{"formula": "ScAgGa", "sg": "P-62m", "xc": "r2SCAN+D3(BJ)", "cell volume per atom [Å³ per atom]": 17.9}
{"formula": "orthorhombic Au1 Ca3 Pd2", "sg": "Cmmm", "xc": "TM", "density of states within about 0.4 eV of the Fermi energy [states/eV per atom]": 0.375}
{"formula": "monoclinic Hf2 Nb1 O8 Sc1", "sg": "C2", "case": "O-site F (4-fold site), 1 out of 16", "xc": "SevenNet-0 (machine-learned potential)", "ΔE_sub [eV]": 0.03}
{"formula": "triclinic Ba1 P10 Si7", "sg": "P1", "xc": "HSE06 hybrid DFT", "remark": "doubtful: it includes the strain energy of another functional's geometry", "ΔHf [eV per atom]": -0.35}
{"formula": "Ba6PtS5", "sg": "C2/m", "case": "(010) surface, 20.1 Å film", "xc": "SCAN+rVV10", "remark": "doubtful: it includes the strain energy of another functional's geometry", "E_surf [J m⁻²]": 0.84}
{"formula": "orthorhombic perovskite NaOsO3", "xc": "TASK", "density of states within about 0.4 eV of the Fermi energy [states/eV per atom]": 0.585}
{"formula": "tetragonal Ga2 La1 Pd1 Zn1", "sg": "I-4m2", "case": "(100) surface, slab thickness = 4.3 Å", "xc": "HSE12s", "E_vac − EF [eV]": 3.83}
{"formula": "orthorhombic Cu2 Hg1 S4 Sn1", "sg": "Pmn21", "case": "(110) surface, slab thickness = 10.1 Å", "observed": "bulk Cu2 Hg1 S4 Sn1 (I-42m): band gap = 0.9 eV (powder, diffuse reflectance)", "xc": "r2SCAN meta-GGA", "theoretical smallest valence-to-conduction band gap at the same k-point [eV]": 0.577}
{"formula": "Pd3Cu", "sg": "P63/mmc", "xc": "LDA (VWN)", "density of states within about 0.2 eV of the Fermi energy [states/eV per atom]": 1.170}
{"formula": "tetragonal Al1 Ni1 Sc2", "sg": "P4/mmm", "case": "(110) surface, slab thickness = 4.5 Å", "xc": "HSEsol", "density of states within about 0.2 eV of the Fermi energy [states/eV per atom]": 0.936}
{"formula": "FePt12In3", "sg": "P4/mmm", "xc": "r2SCAN+rVV10", "density of states within about 0.4 eV of the Fermi energy [states/eV per atom]": 0.624, "spin polarization around the Fermi energy [%]": 3.24, "maximum atom-resolved spin moment [μB]": 3.638}
{"formula": "tetragonal Cd4 S1 Se1 Te2", "sg": "P-4m2", "case": "neutral vacant Se site, vs. pure elements, 32 atoms/cell", "xc": "WC", "remark": "doubtful: it includes the strain energy of another functional's geometry", "defect formation enthalpy ΔHf [eV]": 2.78}
{"formula": "Cd5HgSe5Te", "sg": "Cm", "case": "neutral Se vacancy (site 5 of 5), 36-atom cell, from the pure elements", "xc": "PET-OMAD-S (machine-learned potential)", "defect formation enthalpy ΔHf [eV]": 2.04}
{"formula": "tetragonal Ga4 Ge1 Sb2 Te1", "sg": "I-42m", "case": "Ga-site Cd, 1 out of 16", "xc": "PET-MAD-S 1.6 (machine-learned potential)", "ΔE_sub [eV]": 0.55}
{"formula": "monoclinic In1 P1 Rb1", "sg": "C2/m", "xc": "RS-DDH", "theoretical largest Eg near the Fermi energy [eV]": 1.298, "theoretical gap between the highest occupied and lowest unoccupied levels [eV]": 1.298}
{"formula": "trigonal Ag1 Cl6 K1 Ru1", "sg": "P312", "xc": "HSE06 hybrid DFT", "remark": "doubtful: the run may have ended in a false, metastable or unconverged electronic or spin state", "theoretical largest Eg near the Fermi energy [eV]": 0.986, "theoretical gap between the highest occupied and lowest unoccupied levels [eV]": 0.000, "maximum atom-resolved spin moment [μB]": 1.328}
{"formula": "tetragonal Ag1 Al3 Co1 Ni1", "sg": "I4/mmm", "xc": "HSE06 hybrid DFT", "density of states within about 0.4 eV of the Fermi energy [states/eV per atom]": 0.377, "Hill-averaged shear modulus GH [GPa]": 37.15, "Young's modulus E in the Hill approximation [GPa]": 102.2, "energy relative to the composition-weighted average of Co2AgAl3 and Ni2AgAl3 in their P4/mmm forms [meV/atom]": 49.30, "Hill-averaged Poisson ratio": 0.375, "longitudinal wave velocity of the polycrystalline aggregate [km/s]": 5.363}
{"formula": "cubic Y2O3", "sg": "Ia-3", "case": "Ce substituting for Y (site 1 of 2), 1 in 16", "observed": "undoped Y2O3 (cubic, Ia-3): band gap = 5.6 eV", "xc": "HSE06 hybrid DFT", "theoretical largest Eg near the Fermi energy [eV]": 3.110, "theoretical gap between the highest occupied and lowest unoccupied levels [eV]": 2.610, "net μ_spin per cell [μB]": 1, "maximum atom-resolved spin moment [μB]": 0.921}
{"formula": "monoclinic As1 Ga4 N3", "sg": "Pm", "case": "As-site Si, 1 out of 4", "xc": "DFT-LDA", "remark": "doubtful: it includes the strain energy of another functional's geometry", "ΔE_sub [eV]": 0.50}
{"formula": "orthorhombic Cd2 I7 Tl3", "sg": "Pbam", "case": "(010) surface, slab thickness = 7.4 Å", "xc": "TASK", "electron affinity χ [eV]": 2.62}
{"formula": "tetragonal aluminum", "sg": "I4/mmm", "xc": "TM", "density of states within about 0.4 eV of the Fermi energy [states/eV per atom]": 0.394}
{"formula": "tetragonal Al1 B4 N5", "sg": "I-4", "case": "Al-site Pb, 1 out of 4", "xc": "BLYP", "net μ_spin per cell [μB]": 1, "maximum atom-resolved spin moment [μB]": 0.128}
{"formula": "TlGeF2Br", "sg": "P21/m", "case": "sheet, 1 layer", "xc": "HSE06 hybrid DFT", "remark": "doubtful: the cell may not be fully relaxed", "theoretical bandgap energy [eV]": 3.79}
{"formula": "LaZnSi", "sg": "I41md", "case": "(110) surface, 7.5 Å film", "xc": "r2SCAN meta-GGA", "E_surf [J m⁻²]": 1.17}
{"formula": "rhombohedral Br6 Hg2 Na1 Rb1", "sg": "R-3", "case": "Hg-site Ga, 1 out of 8", "xc": "PBEsol+D3(BJ)", "net μ_spin per cell [μB]": 0.996, "maximum atom-resolved spin moment [μB]": 0.353}
{"formula": "Y4RuNi3", "sg": "P4/mmm", "case": "(110) surface, 9.5 Å film", "xc": "r2SCAN meta-GGA", "mean nearest-neighbour (NN) spacing [Å]": 2.746, "vertical distance between the film's topmost and bottommost nuclei [Å]": 7.295, "shortest interatomic distance [Å]": 2.678}
{"formula": "graphite (carbon)", "sg": "P63/mmc", "case": "substitutional Co impurity (site 1 of 2), doped with 2.08% cobalt", "xc": "r2SCANh", "remark": "doubtful", "net μ_spin per cell [μB]": 0.500, "maximum atom-resolved spin moment [μB]": 0.090}
{"formula": "monoclinic Ga4 Ge1 Se7", "sg": "Pc", "case": "Se-site As (site 2 of 7), 1 out of 28", "xc": "DFT (PBEsol)", "remark": "doubtful: the moment doesn't fit the electron count, so bands are partly filled on this k-mesh", "net μ_spin per cell [μB]": 0.744, "maximum atom-resolved spin moment [μB]": 0.160}
{"formula": "cobalt yellow (K3CoN6O12)", "case": "neutral vacant K site (site 2 of 2), 44-atom supercell", "xc": "DSH", "net μ_spin per cell [μB]": 1}
{"formula": "triclinic F6 H1 Sn1 Tl1", "sg": "P1", "case": "Sn-site In, 1 out of 4", "xc": "r2SCAN meta-GGA", "net μ_spin per cell [μB]": 1, "maximum atom-resolved spin moment [μB]": 0.453}
{"formula": "tetragonal Cu1 Pd5 Se8", "sg": "I-4m2", "case": "neutral C interstitial, 28-atom supercell", "xc": "HSE06 hybrid DFT", "density of states within about 0.4 eV of the Fermi energy [states/eV per atom]": 0.327}
{"formula": "cubic Hg1 Tl1", "sg": "Pm-3m", "case": "(110) surface, slab thickness = 13.3 Å", "xc": "SG4", "remark": "doubtful", "E_vac − EF [eV]": 3.60}